crystal & space group & case & method & remark & result & measured \\
\hline
anti-PbCl2-type Rb$_{2}$S & - & neutral S-site vacancy (V$_{S}$), periodic cell with 24 atoms & GGA-PBEsol & - & mean radial displacement of the defect's first coordination shell (positive outward) 0.103 Å; maximum change in position of a host atom 0.224 Å & - \\
Hf & - & (10$\bar{1}$0)-oriented film, ~11 Å thick, outermost Hf replaced by Zr & r²SCAN+rVV10 & - & vacuum work function 3.78 eV & - \\
O1-CoO$_{2}$ & No. 164 & freestanding sheet, 5 layers thick & PBE+D3(BJ) & - & D(E) averaged from about 0.2 eV below to about 0.2 eV above E$_{F}$ 0.777 states/eV per atom; spin polarization ratio near the Fermi energy -72.59 %; largest local magnetic moment (spin contribution) 0.743 μ_B & - \\
Ni$_{2}$CuAl$_{3}$ & No. 65 & neutral Cu-on-Ni antisite defect (Cu$_{Ni}$), periodic cell with 24 atoms & GGA-PBEsol & - & D(E) averaged from about 0.4 eV below to about 0.4 eV above E$_{F}$ 0.269 states/eV per atom & - \\
CsGaS2-mC16 & C2/c & (001) surface, 5.5 Å film & GGA-PBEsol & - & E$_{vac}$ − E$_{VBM}$ 4.71 eV & - \\
Nb2AsP & Pmm2 & (100) surface, 15.2 Å film & GGA-PBEsol & - & mean nearest-neighbour distance 2.519 Å; height difference between the highest and lowest nuclei in the film 13.74 Å; minimum interatomic distance 2.372 Å & - \\
SrCaTi2O6 & I-42m & - & r²SCAN & - & mean atomic volume 11.5 Å³/atom & - \\
tetragonal Nb$_{4}$N$_{3}$ & - & (100)-oriented surface, t$_{film}$ = 10.9 Å & GGA-PBE & - & vacuum work function 3.17 eV & - \\
CrCTe & No. 31 & - & AM05 & - & net spin moment 0.72 μB/atom & - \\
ordered Hf$_{0.75}$Zr$_{0.25}$S$_{1.25}$Se$_{0.75}$ & No. 8 & Sc replacing Hf (Sc$_{Hf}$) (next to 4 S and 2 Se), substitution level 1/6 & GGA-PBE & doubtful: it includes the strain energy of another functional's geometry & ΔE$_{sub}$ 0.45 eV & - \\
BaAl4 & I4/mmm & neutral Al vacancy (4-fold site), 25-atom cell, Ba-rich & PET-MAD-S 1.6 (machine-learned potential) & - & E$_{form}$ 0.94 eV & - \\
ordered Ta$_{0.25}$Nb$_{0.75}$Sb & No. 8 & Ti replacing Nb (Ti$_{Nb}$) (site 2 of 4), substitution level 1/12 & r²SCAN & - & computed HOMO-LUMO gap 0.000 eV & - \\
Ba$_{2}$CoO$_{4}$ & No. 62 & - & HSE & not the ground state & computed largest spacing between adjacent energy levels near the Fermi level 2.855 eV; computed HOMO-LUMO gap 2.855 eV; largest local magnetic moment (spin contribution) 3.035 μ_B & Ba2CoO4 (P21/c): ordered moment = 2.69 μB (for Co, at 5 K, by neutron diffraction, on a single crystal) \\
NbWS2Se2 & - & sheet & PBEsol+SOC & doubtful & vacuum work function 5.81 eV & - \\
ScTa$_{2}$NbRe$_{2}$ & No. 8 & - & GGA-PBE & - & mean atomic volume 18.2 Å³/atom & - \\
ordered Cd$_{0.5}$Zn$_{0.5}$Sn$_{0.5}$Ge$_{0.5}$O$_{3}$ & No. 146 & - & MACE-MPA-0 (machine-learned potential) & - & second-order elastic constant C$_{44}$ 24.81 GPa; ω$_{max}$(Γ) of the simulation cell 618.4 cm⁻¹; Poisson's ratio ν$_{H}$ in the Hill approximation 0.296; polycrystalline longitudinal sound velocity 4.949 km s⁻¹; transverse wave speed c$_{T}$ in a polycrystalline solid 2.666 km s⁻¹; Debye temperature (elastic) 379.5 K & - \\
Cs$_{3}$BiSbBr$_{9}$ & No. 156 & neutral Cs self-interstitial (Cs$_{i}$), periodic cell with 28 atoms & GGA-PBE & doubtful: the moment doesn't fit the electron count, so bands are partly filled on this k-mesh & total magnetization of the cell 0.776 μ_B; largest local magnetic moment (spin contribution) 0.082 μ_B & - \\
Li$_{2}$Mg & No. 139 & - & LDA & - & D(E) averaged from about 0.4 eV below to about 0.4 eV above E$_{F}$ 0.472 states/eV per atom & - \\
BiSbSe$_{2}$Te & No. 160 & freestanding sheet, 1L nanosheet & PBE+D3(BJ) & - & E$_{f}$ -0.17 eV/atom & - \\
chalcopyrite CuAlS2 & I-42d & (110) surface, 7.5 Å film & GGA-PBE & - & CBM depth below vacuum 3.73 eV & - \\
ordered Ga$_{0.5}$Al$_{0.5}$BN$_{2}$ & No. 156 & (11$\bar{2}$0)-oriented surface, t$_{film}$ = 7.2 Å & optB88-vdW & - & E$_{vac}$ − E$_{VBM}$ 5.38 eV & - \\
InGa$_{2}$P$_{3}$ & No. 186 & (10$\bar{1}$0)-oriented surface, t$_{film}$ = 6.8 Å & HSE06@PBE & - & E$_{vac}$ − E$_{VBM}$ 5.54 eV & - \\
rock-salt ScS & - & (110)-oriented surface, t$_{film}$ = 5.5 Å & r²SCAN+rVV10 & - & D(E) averaged from about 0.2 eV below to about 0.2 eV above E$_{F}$ 0.597 states/eV per atom & - \\
InSb & - & (110) film, about 9 Å thick, with N for the outermost Sb & GGA-PBE & - & vacuum work function 4.54 eV & - \\